DFT results

When Li2Co3Ni3C2 (space group P-4m2) is calculated with DFT-PBEsol, the net magnetic moment μ is 0.12 μ_B/atom.
When NbWTi2O8 (space group Cm) (+1% biaxial strain in the (001) plane) is calculated with DFT-PBEsol, the atomic volume is 12.4 A^3/atom.
Experimentally, WO3 (P6/mmm) has a volume of 14.99 Å³/atom (diffraction). We ran BLYP on hexagonal WO3 (space group P6/mmm) and found that its atomic volume is 15.7 A^3/atom.
We ran DFT-PBE on NbW2Mo2Si10 (space group Fmmm) (-0.8% biaxial strain in the (100) plane) and found that its DOS within ~0.4 eV of EF is 0.204 states/eV per atom.
We ran PBE+U on Ca5Cr5O14 (space group P-3m1) and found that its atomic volume is 12.7 A^3/atom.
When ordered Sc0.5Al0.5N (space group P4/mmm) is calculated with PW91, the computed direct gap Eg,dir is 0.777 eV.
When HfV2SnO8 (space group I-42m) is calculated with PBE+U, the largest single-site spin moment (m_max) is 1.080 Bohr magnetons.
We ran DFT (LDA) on Si2GeO6 (space group C222) (remark: doubtful) and found that its direction-averaged hole mass mh (harmonic mean) is 2.970 m0.
When AgGaSeTe (space group P4mm) (on the lattice of InGaSeTe) is calculated with optB88-vdW, the mean Fermi speed is 5.621 10⁵ m/s.
We ran PET-OMat-S (machine-learned potential) on ScBiMn2O6 (space group R3) (remark: without LO-TO splitting) and found that its highest-frequency Γ mode without LO–TO splitting is 526 cm^-1.
When V6GaSn (space group Pm-3) (no spin) is calculated with DFT-PBEsol, the atomic volume is 13.9 A^3/atom.
When LaScAl2O6 (space group P-3m1) (-0.5% biaxial strain in the (10-10) plane) is calculated with DFT (r2SCAN), the electron effective mass m* is 2.28 m0.
Experimentally, VFe2Sn (Fm-3m) has a volume of 13.23 Å³/atom (diffraction). When VFe2Sn (space group Fm-3m) is calculated with DFT-PBE (remark: not the ground state; doubtful), the atomic volume is 13.4 A^3/atom.
We ran DFT (LDA) on ReWS4 (space group P-6m2) (remark: doubtful: it includes the strain energy of another functional's geometry) and found that its enthalpy of formation is -0.74 eV/atom.
We ran DFT-PBEsol on NbAs (space group I41md) (-2% biaxial strain in the (001) plane) and found that its relative change in the (001) interplanar spacing is 2.257 %.
We ran DFT-PBE on Pb4SSeTe2 (space group Pmm2) (-1.6% biaxial strain in the (001) plane) and found that its longest S–X distance (X = first-shell neighbor) is 3.149 angstrom and its relative change in the (001) interplanar spacing is 1.217 %.
We ran DFT-PBEsol on NbPtNi (space group Imm2) and found that its DOS within ~0.2 eV of EF is 0.690 states/eV per atom and its mean Fermi speed is 4.540 10⁵ m/s.
We ran PBE+D3(BJ) on Nb2W2S7Se (space group Pm) and found that its cell parameter a is 5.624 angstrom, its lattice parameter b is 3.242 angstrom, its lattice parameter c is 12.04 angstrom, its ρ is 6.481 g/cm³, its mean nearest-neighbour distance is 2.430 angstrom and its lattice parameter β (conventional cell) is 90.32 °.
In experiments on Li2C2 (Immm), the formation enthalpy is -59.4 kJ/mol (298 K). When LiC (space group P-6m2) is calculated with PET-OMat-S (machine-learned potential), the enthalpy of formation is 1.54 eV/atom.
When Al5B2P7 (space group Imm2) (+1.5% biaxial strain in the (001) plane) is calculated with DFT-PBEsol, the longest B–X distance (X = first-shell neighbor) is 2.135 angstrom and the relative change in the (001) interplanar spacing is -1.263 %.
We ran PBE+U on Fe3SeO6 (space group P-1) and found that its largest single-site spin moment (m_max) is 3.740 Bohr magnetons.
We ran DFT-PBE on Hf3GeO8 (space group P2/m) and found that its enthalpy of formation is -2.93 eV/atom.
When Ba3HfZr2O9 (space group Cmmm) (+1% biaxial strain in the (001) plane) is calculated with DFT-PBE, the atomic volume is 15.3 A^3/atom.
In experiments on Si3N4 (amorphous), the electron mass is 0.5 m_e (film, approximate value). When gamma-Si3N4 (space group Fd-3m) (at 4 GPa) is calculated with PBE+D4, the electron effective mass m* is 0.39 m0.